Computed values

Within r2SCAN, BBa₃O₃Sb (space group P6₃/mmc) is found to have a shear modulus of 28 GPa and a Young's modulus of 71 GPa.
mullite-type Bi₂Fe₄O₉ (double counting: following, kelvin: 600) was studied in PBEsol+DMFT at 600 K, paramagnetic, where its paramagnet's gap by DMFT equals 2.8 eV, its paramagnet's largest lasting local moment along one axis by DMFT equals 4.71 μB and its largest instantaneous local moment along one axis by DMFT equals 4.74 μB. Measurements on Bi2Fe4O9 (Pbam) find a band gap of 2.1 eV (approximate value).
Co₂O₁₅P₅ (space group P2/c) was studied in r2SCAN+U (remark: the magnetic order is undecided), where its largest atomic moment equals 2.86 μB, its magnetisation equals 0.00 T, its size of the spin polarisation at Fermi level equals 0.00 % and its lead of parallel spins over the best other order equals -2 meV per magnetic atom.
Within DD-r2SCANH with spin-orbit coupling, Hg₃Te₄Tl₂ (space group C2/c) is found to have a calculated band gap of 1.16 eV. Experiment gives it an optical gap of 0.9 eV (at an unstated temperature).
The (110) surface of RhPdB (space group Fdd2) was studied in r2SCAN, where its work function equals 4.72 eV.
Within r2SCAN+rVV10, La₄SrTe₅ (space group I4/mmm) is found to have a calculated band gap of 0.00 eV.
Within HSE06, BiMoO4 (space group Pna21) is found to have a net magnetic moment of 0.17 μB per atom.
Within r2SCAN+U, Cu₂O₈Ti₃ (space group C2/m) is found to have a lowest optical vibration of 95 cm⁻¹.
Within r2SCAN, Bi₄CaO₉ (space group P2/c) is found to have a volume of 14.7 Å³ per atom.
BaO₃Zn₂ (space group Cmc2₁) (temperature: 300) was studied in HSE06, where its lattice thermal conductivity along c at 300 K by the Boltzmann equation in HSE06 equals 3.87 W/(m K).
C₂TiV (space group R3̄m) was studied in phonons alone in r2SCAN, at 300 K, where its mean free path of electrons at 300 K in r2SCAN, with any correction for spin-orbit coupling equals 4.1 nm and its phonon-limited resistivity at 300 K equals 27.19 μΩ cm.
As₂BaNb₂O₁₁ (space group R3̄c) (temperature: 100) was studied in r2SCAN, where its lattice thermal conductivity in its best direction at 100 K by the Boltzmann equation in r2SCAN equals 2.62 W/(m K), its mean lattice thermal conductivity with one isotope of each element at 100 K by the Boltzmann equation in r2SCAN equals 2.42 W/(m K), its share of the heat-carrying phonons' scattering that is by four-phonon collisions at 100 K by the Boltzmann equation in r2SCAN equals 9.5 %, its free path beyond which half of the heat is carried at 100 K by the Boltzmann equation in r2SCAN equals 16.1 nm, its lattice thermal conductivity along a at 100 K by the Boltzmann equation in r2SCAN equals 2.62 W/(m K) and its lattice thermal conductivity along b at 100 K by the Boltzmann equation in r2SCAN equals 2.62 W/(m K).